DFT results

r2SCAN-L predicts that a (110) film of WCu4Al3 (about 8 Å thick, with Pt for the outermost Al) has a work function Φ of 4.7 eV.
hybrid DFT (HSE06) predicts that the Ge1 I3 In1 (110) surface (space group Cmcm) (8.3 Å film) has a CBM depth below vacuum of 3.4 eV.
DFT (LDA) gives TaRhNi2 (space group Amm2) a DOS within ~0.4 eV of EF of 0.492 states/eV per atom.
HSEsol predicts that the As1 Ba1 Cu1 (001) surface (space group P213) (13.2 Å film) has a computed E_gap of 1.3 eV.
hybrid DFT (HSE06) gives LiO (space group P-6m2) a computed E_gap of 4.2 eV. When LiO (P63/mmc) is measured, the optical gap is 3.0 eV (powder, 295 K, UV/Vis diffuse reflectance).
r2SCAN+SOC predicts that Au substituting for Mg (4-fold site) in Mg9Si5 (space group P63/m) (1 in 18) (remark: doubtful: it includes the strain energy of another functional's geometry) has a ΔE_sub of -0.1 eV.
DFT (r2SCAN) predicts that a neutral missing Fe atom in Fe3 Ir1 Sc2 (space group R-3m) (24-atom cell) has a DOS within ~0.4 eV of EF of 0.645 states/eV per atom, a spin polarization P close to the Fermi level of -34.72 %, a net spin magnetisation per cell of 23.77 μ_B and a maximum spin magnetic moment on a single atom of 2.813 μ_B.
DFT-PBEsol gives Ag1 Zn1 Zr4 (space group P4/mmm) a lowest zone-center optical phonon frequency (negative if imaginary) of 84.28 cm⁻¹.
DFT-PBEsol gives Mn substituting for Sb in S3 Sb1 Sc4 (space group P63/mmc) (1 in 6) a DOS within ~0.4 eV of EF of 0.528 states/eV per atom, a spin polarization P close to the Fermi level of -3.53 %, a net spin magnetisation per cell of 4.357 μ_B and a maximum spin magnetic moment on a single atom of 4.091 μ_B.
r2SCAN+rVV10 predicts that F4 Fe1 Mn3 Se4 (space group P3m1) has a computed E_gap of 0.0 eV.
DFT (r2SCAN) predicts that a neutral Tl-on-P antisite in Pt5TlP (space group P4/mmm) (28-atom cell) has a DOS within ~0.4 eV of EF of 0.330 states/eV per atom.
DFT (r2SCAN) gives the Ca1 N2 Ti1 (100) surface (space group Pmmn) (5.4 Å film) a CBM depth below vacuum of 1.8 eV.